Calculated properties

With r2SCAN+U, we obtain for VMnO4 in #62 a density of 3.88 g/cm³ and an energy above competing phases of 3 meV/atom.
With HSE06, we obtain for AlIn2AsSe3 in #8 (temperature: 300) a lattice thermal conductivity in its best direction at 300 K by the Boltzmann equation in HSE06 of 7.18 W/(m K), a mean lattice thermal conductivity with one isotope of each element at 300 K by the Boltzmann equation in HSE06 of 5.26 W/(m K), a share of the heat-carrying phonons' scattering that is by four-phonon collisions at 300 K by the Boltzmann equation in HSE06 of 20.9 %, a free path beyond which half of the heat is carried at 300 K by the Boltzmann equation in HSE06 of 62.9 nm, a lattice thermal conductivity along a at 300 K by the Boltzmann equation in HSE06 of 4.53 W/(m K) and a lattice thermal conductivity along b at 300 K by the Boltzmann equation in HSE06 of 7.18 W/(m K).
With r²SCAN, we obtain for Ir3TmB2 in #191 a volume of 13.2 Å³ per atom.
With PBE0, we obtain for Ti3GeO8 in P2/m a magnetic moment of 0.00 μB per atom.
With r²SCAN, we obtain for the (001) surface of TlBH4 in P42/nmc an ionization energy of 6.23 eV.
Calculations on HfSBr in #160 with r2SCAN+rVV10, from the optical spectrum yield a plasma energy of the free electrons of 1.65 eV.
With r2SCAN+rVV10, we obtain for zinc orthosilicate-III a bulk modulus of 83 GPa.
Calculations on SnTiO4 in #65 with r2SCAN with independent particles and HSE06's gap, at 589 nm yield a birefringence at 589 nm, if that lies below the direct gap of 0.209 and a refractive index at 589 nm, if that lies below the direct gap of 2.23.
With r²SCAN, we obtain for Nb2N3 in #62 a bulk modulus of 327 GPa. In experiments on it, the bulk modulus is 300 GPa (compression in a diamond anvil cell).
Calculations on InAu4Sb3 in #65 with r2SCAN+rVV10 yield a magnetic moment of 0.00 μB per atom.
With r²SCAN, we obtain for a LiGeBO4(103) slab in #82 (remark: may be polar) a surface energy of 1.66 J/m².
Calculations on InNd4Te3 in #139 with r²SCAN yield a ratio of the second-greatest to the greatest of the three principal plasma energies of 1, a share of sunlight that a flat surface absorbs of 56 %, a transmittance of daylight through a film 10 nm thick of 44 %, a plasmonic quality −ε1/ε2 at 633 nm of 0.00, a reflectance at 633 nm of 39 % and a contrast of the reflectance between polarisations at 633 nm of 8 points.
Calculations on Hg2GeSiP4 in #82 with an optimally tuned hybrid (PBE-based, with a spin-orbit correction) yield a computed excess of the least direct gap over the band gap, by the optimally tuned hybrid of 0.00 eV.
With Boltzmann equation in r2SCAN, we obtain for Cu3PS4 (copper(I) tetrathiophosphate) in #31 a share of the lattice thermal conductivity that is tunnelling between modes at 300 K by the Boltzmann equation in r2SCAN of 3.40 %, a ratio of the best direction's lattice thermal conductivity to the worst's at 300 K by the Boltzmann equation in r2SCAN of 1.42, a lattice thermal conductivity in r2SCAN at 300 K in the worst direction of 4.12 W/(m K), a mean width of the phonons, as a share of their frequency, at 300 K by the Boltzmann equation in r2SCAN of 3.07 % and a mean lattice thermal conductivity at 300 K by the Boltzmann equation in r2SCAN of 4.80 W/(m K).
Calculations on AgTe5 in #63 with HSE06 yield a computed band gap of 0.00 eV.
With r²SCAN, we obtain for the (211) surface plane of Ag2ZnSnS4 (AZTS) in #82 a surface energy of 0.52 J/m².
Calculations on V2Ag2O7 in #2 with r2SCANh yield a volume of 13.9 Å³ per atom.
With r²SCAN, we obtain for LaRhAuGe2 in P4/nmm (no spin) a volume of 19.8 Å³ per atom.
With HSE06, of the electrons alone, at long wavelengths, we obtain for cubic dimagnesium germanide a birefringence of 0.000 and a refractive index of 3.676. In the lab, it shows a refractive index of 3.9 (at 550 nm, approximate value).
With r²SCAN, we obtain for a Pt2GdO4(110) slab in #88 a surface energy of 1.68 J/m².
Calculations on the (11-2) surface of monoclinic FeAsO4 in P21/c with r2SCAN+U (remark: perhaps lowered by a distortion) yield a surface energy of 0.76 J/m².
With r²SCAN, we obtain for a RhGeS(010) slab in #14 a work function of 4.85 eV.
With PBEsol, we obtain for BaLaCu10 in Pmmm a formation energy of -0.04 eV per atom.
With r2SCAN+U, we obtain for Lu2NiMnO6 in P21/c (remark: without LO-TO splitting) a highest zone-center phonon of 647 cm⁻¹.